| compound | symmetry | system | functional | remark | computed bandgap [eV] | lab value |
|---|---|---|---|---|---|---|
| anatase hafnium dioxide | I4_1/amd, #141 | - | PBE | - | 4.63 | HfO2 (monoclinic, P21/c): band gap 5.7 eV |
| Bi2MoN2O2 | P-6m2, #187 | at 2.5 gigapascals | LAK | - | 0.00 | - |
| B4 magnesia | - | - | GW (G0W0@PBE) | - | 5.64 | MgO (Fm-3m): band gap 7.8 eV |
| LiLaRu2O6 | Imm2, #44 | - | r²SCAN | - | 0.00 | - |
| Ga6TeSe2S3 | - | nanosheet, uniaxially strained by +1.6% along a shortest lattice vector | optB88-vdW | - | 1.77 | - |
| Ga4TeSe2S | P3m1, #156 | fixed Al4TeSe2S cell | PBE+D3(BJ) | - | 0.32 | - |
| zinc-blende BP | F-43m | +1.5% biaxial strain in the (001) plane | LDA | - | 0.91 | unstrained BP (F-43m): band gap 2.0 eV (300 K) |
| In4PAs3 | P-43m, #215 | - | HSE06 | - | 0.43 | - |
| TaHf2NbGe4 | Pmmm, #47 | biaxially strained by +1.2% in the (001) plane | PBE+D3(BJ) | - | 0.00 | - |
| In3O4Br | P4/mmm, #123 | at 8 gigapascals | PBE+D3(BJ) | - | 0.00 | - |
| CdSiN2 | R3m | on the lattice of ZnSiN2 | mBJ | - | 0.59 | - |
| GeSi3 | C2/m | - | HSE06@PBE | - | 1.09 | - |
| pyrite-type zinc diselenide | Pa-3, #205 | - | LDA | - | 0.63 | - |
| Nb3ReS8 | R3m, #160 | - | LDA | doubtful: the gap is so narrow that the bands may be crossed or inverted | 0.08 | - |
| MgCdSe2 | P3m1, #156 | P3m1 atomic arrangement with 12% mixed pairs | PBEsol | - | 0.95 | - |
| SrBi2O6 | P-31m, #162 | ε_[0001] = -1.5%, uniaxial | HSE06@PBE | - | 2.69 | unstrained SrBi2O6 (P-31m): optical gap 2.0 eV (diffuse reflectance) |